{"compound": "TiHf2NbO8", "space_group": "Cmmm", "method": "DFT-PBEsol", "remark": "doubtful", "density of electronic states g(E) within roughly 0.4 eV on either side of the Fermi level [states/eV per atom]": 0.312, "spin polarization P close to the Fermi level [%]": 51.18}
{"compound": "Nb4TaVC2N4", "space_group": "Cm", "method": "DFT-r2SCAN", "density of electronic states g(E) within roughly 0.4 eV on either side of the Fermi level [states/eV per atom]": 0.468}
{"compound": "ScHfMo2Ga2", "space_group": "Amm2", "system": "+1.5% uniaxial strain along [010]", "method": "DFT-PBE", "remark": "doubtful: the average over energy may be far from the value at the Fermi level itself, and can even change the other way", "density of electronic states g(E) within roughly 0.4 eV on either side of the Fermi level [states/eV per atom]": 0.711}
{"compound": "W3Hf5Si6Ge2", "space_group": "Pmm2", "system": "+2.4% uniaxial deformation along [010], cell otherwise fixed", "method": "DFT-PBEsol", "density of electronic states g(E) within roughly 0.4 eV on either side of the Fermi level [states/eV per atom]": 0.443, "strain energy per atom [meV atom⁻¹]": 7.805, "uniaxial stress (+ tensile, − compressive) [GPa]": 6.353}
{"compound": "TaZr2C2Si", "space_group": "P3m1", "method": "DFT-PBEsol", "density of electronic states g(E) within roughly 0.4 eV on either side of the Fermi level [states/eV per atom]": 0.328}
{"compound": "Ti3TaSi8", "space_group": "C222", "method": "DFT-PBEsol", "density of electronic states g(E) within roughly 0.4 eV on either side of the Fermi level [states/eV per atom]": 0.281}
{"compound": "α-Ti3C2Si", "system": "biaxial ε_∥ = -0.75%, (11-20) plane", "method": "DFT-PBE", "density of electronic states g(E) within roughly 0.4 eV on either side of the Fermi level [states/eV per atom]": 0.312, "strain energy per atom [meV atom⁻¹]": 1.767, "average in-plane normal stress (+ tensile, − compressive) [GPa]": -3.103}
{"compound": "Zr5CuPb3", "space_group": "P6_3/mcm", "method": "DFT-PBEsol", "density of electronic states g(E) within roughly 0.4 eV on either side of the Fermi level [states/eV per atom]": 0.766}
{"compound": "IrRuNi6Si8", "space_group": "Pm", "method": "DFT-PBE", "density of electronic states g(E) within roughly 0.4 eV on either side of the Fermi level [states/eV per atom]": 0.317}
{"compound": "Ti2NbWCo8", "space_group": "Pmm2", "method": "DFT-r2SCAN", "density of electronic states g(E) within roughly 0.4 eV on either side of the Fermi level [states/eV per atom]": 1.044, "spin polarization P close to the Fermi level [%]": -11.68, "maximum spin magnetic moment on a single atom [μ_B]": 1.524}
{"compound": "Ta2WCo9", "space_group": "R3m", "system": "+1.5% uniaxial deformation along [0001], cell otherwise fixed", "method": "WC", "density of electronic states g(E) within roughly 0.4 eV on either side of the Fermi level [states/eV per atom]": 0.978}
{"compound": "FeZnO2", "space_group": "C2/m", "method": "DFT-PBEsol", "remark": "not the ground state; doubtful", "density of electronic states g(E) within roughly 0.4 eV on either side of the Fermi level [states/eV per atom]": 0.577}
{"compound": "MnFe2Ni3", "space_group": "C2/m", "system": "biaxial ε_∥ = -1%, (100) plane", "method": "DFT-r2SCAN", "density of electronic states g(E) within roughly 0.4 eV on either side of the Fermi level [states/eV per atom]": 0.629, "spin polarization P close to the Fermi level [%]": -45.22, "maximum spin magnetic moment on a single atom [μ_B]": 3.354}
{"compound": "CuAl5", "space_group": "P-3m1", "system": "-4.5% uniaxial strain parallel to [0001]", "method": "DFT-PBEsol", "remark": "doubtful", "density of electronic states g(E) within roughly 0.4 eV on either side of the Fermi level [states/eV per atom]": 0.337, "strain energy per atom [meV atom⁻¹]": 5.977}
{"compound": "TaNbW2S8", "space_group": "Pmm2", "system": "+4.5% equibiaxial strain in (010), other strain components zero", "method": "PBE+D3(BJ)", "remark": "doubtful", "density of electronic states g(E) within roughly 0.4 eV on either side of the Fermi level [states/eV per atom]": 0.397}
{"compound": "Al3B5Sb8", "space_group": "P3m1", "method": "optB88-vdW", "density of electronic states g(E) within roughly 0.4 eV on either side of the Fermi level [states/eV per atom]": 0.379}
{"compound": "HfZr2Ni3", "space_group": "Amm2", "system": "+2.4% uniaxial strain parallel to [100]", "method": "DFT-PBE", "density of electronic states g(E) within roughly 0.4 eV on either side of the Fermi level [states/eV per atom]": 0.798, "strain energy per atom [meV atom⁻¹]": 3.233, "uniaxial stress (+ tensile, − compressive) [GPa]": 2.469}
{"compound": "Pb2CGe", "space_group": "Cm", "system": "biaxial ε_∥ = -3%, (100) plane", "method": "DFT-r2SCAN", "remark": "doubtful", "density of electronic states g(E) within roughly 0.4 eV on either side of the Fermi level [states/eV per atom]": 0.295}
{"compound": "SnTe2", "space_group": "Fd-3m", "system": "biaxial ε_∥ = +1.5%, (001) plane", "method": "PBE+D3(BJ)", "density of electronic states g(E) within roughly 0.4 eV on either side of the Fermi level [states/eV per atom]": 0.650, "average in-plane normal stress (+ tensile, − compressive) [GPa]": 0.391}
{"compound": "TaNbN2", "space_group": "Cm", "system": "-3% biaxial strain in the (010) plane, other dimensions held", "method": "DFT-PBEsol", "density of electronic states g(E) within roughly 0.4 eV on either side of the Fermi level [states/eV per atom]": 0.472, "strain energy per atom [meV atom⁻¹]": 40.07, "average in-plane normal stress (+ tensile, − compressive) [GPa]": -17.35}
{"compound": "FeI2", "space_group": "P-3m1", "measured": "ordered moment 3.7 μB (for Fe)", "method": "DFT (LDA)", "density of electronic states g(E) within roughly 0.4 eV on either side of the Fermi level [states/eV per atom]": 1.293, "maximum spin magnetic moment on a single atom [μ_B]": 3.245}
{"compound": "MgSc", "space_group": "R-3m", "method": "DFT-PBEsol", "density of electronic states g(E) within roughly 0.4 eV on either side of the Fermi level [states/eV per atom]": 1.074}
{"compound": "W3TlO9", "space_group": "P6mm", "system": "-2.4% biaxial strain in the (10-10) plane", "method": "DFT-PBE", "density of electronic states g(E) within roughly 0.4 eV on either side of the Fermi level [states/eV per atom]": 0.142, "average in-plane normal stress (+ tensile, − compressive) [GPa]": -12.17}
{"compound": "SnPt2Sb2Te6", "space_group": "R3m", "system": "-3% biaxial strain in the (0001) plane", "method": "r2SCAN+rVV10", "density of electronic states g(E) within roughly 0.4 eV on either side of the Fermi level [states/eV per atom]": 0.452}
{"compound": "CoNi2B3", "space_group": "Amm2", "system": "biaxial ε_∥ = +3%, (001) plane", "method": "DFT-PBE", "density of electronic states g(E) within roughly 0.4 eV on either side of the Fermi level [states/eV per atom]": 0.425, "strain energy per atom [meV atom⁻¹]": 18.84, "average in-plane normal stress (+ tensile, − compressive) [GPa]": 12.07}
{"compound": "TiRuO4", "space_group": "P21/c", "system": "at 10 GPa", "method": "BLYP", "density of electronic states g(E) within roughly 0.4 eV on either side of the Fermi level [states/eV per atom]": 0.638, "spin polarization P close to the Fermi level [%]": -4.21, "maximum spin magnetic moment on a single atom [μ_B]": 0.095}
{"compound": "CdNiSeTe", "space_group": "Cm", "method": "DFT-r2SCAN", "density of electronic states g(E) within roughly 0.4 eV on either side of the Fermi level [states/eV per atom]": 0.718}
{"compound": "Zr4Hf3N7", "space_group": "C2/m", "system": "+3% biaxial strain in the (001) plane", "method": "WC", "density of electronic states g(E) within roughly 0.4 eV on either side of the Fermi level [states/eV per atom]": 0.307}
{"compound": "MoReS3Se", "space_group": "Pmm2", "system": "+0.8% uniaxial strain along [010]", "method": "rev-vdW-DF2", "density of electronic states g(E) within roughly 0.4 eV on either side of the Fermi level [states/eV per atom]": 0.436, "strain energy per atom [meV atom⁻¹]": 0.104, "uniaxial stress (+ tensile, − compressive) [GPa]": 0.381}
{"compound": "CdSn3Te4", "space_group": "Pm-3m", "method": "DFT-PBE", "remark": "doubtful", "density of electronic states g(E) within roughly 0.4 eV on either side of the Fermi level [states/eV per atom]": 0.151}
{"compound": "MnFeNi2", "space_group": "P4/mmm", "system": "-1% biaxial strain in the (001) plane", "method": "DFT-r2SCAN", "density of electronic states g(E) within roughly 0.4 eV on either side of the Fermi level [states/eV per atom]": 0.633, "maximum spin magnetic moment on a single atom [μ_B]": 3.370}
{"compound": "IrMoO5", "space_group": "Pmma", "system": "+3.6% shear strain between [001] and [010]", "method": "MS2", "density of electronic states g(E) within roughly 0.4 eV on either side of the Fermi level [states/eV per atom]": 0.353}